* BN [F-43m], +3.6% axial strain in the [001] direction: PBEsol+D3 (remark: without LO-TO splitting) highest Γ-point phonon frequency 1066 1/cm [measured: unstrained BN (zinc blende, F-43m): highest zone-centre phonon 1055 cm⁻¹ (UV Raman)]
* Sc3ZrSb2 [P-4m2]: MS0 formation energy from the elements -0.80 eV/atom
* Lu2AuO2 [I4/mmm]: r2SCAN N(E) within ~0.2 eV of EF 0.158 states/eV per atom, ħω_p (directional average) 4.519 eV, intraband plasma frequency ωp (E ∥ ab) 5.522 eV, intraband plasma frequency ωp (E ∥ c) 0.524 eV, orientation-averaged ρλ product 22.05 10⁻¹⁶ Ω m², basal-plane ρλ 14.76 10⁻¹⁶ Ω m²
* PdPtH6 [R-3], +0.8% biaxial strain parallel to (10-10): PBEsol atomic volume 8.1 A^3/atom
* CsTl2InBr4 [P2/m], cell parameters taken from RbTl2InBr4: DD-r²SCANH calculated band gap 3.51 eV
* Rb2NaRhI6 [P-3m1]: optB88-vdW atomic volume 40.8 A^3/atom
* BaSc2O2 [I4/mmm]: LDA calculated band gap 0.00 eV
* ordered HgGeP1.5Sb0.5 [C2], cell parameters taken from Cd2Ge2P3Sb: r2SCAN lowest Γ-point phonon frequency excluding acoustic modes (imaginary reported as negative) 29.50 1/cm
* Cd2Zn4S3Se3 [P3m1]: HSE06 calculated min. direct gap 1.736 eV
* TiW2Pt [Ama2]: r²SCAN+SOC formation energy from the elements -0.28 eV/atom
* TaIrCoNi [I-4m2], cell parameters taken from TaIrPtNi: LDA net magnetic moment μ 0.21 μB per atom
* SnSi5 [Imm2]: PBEsol K0 82 GPa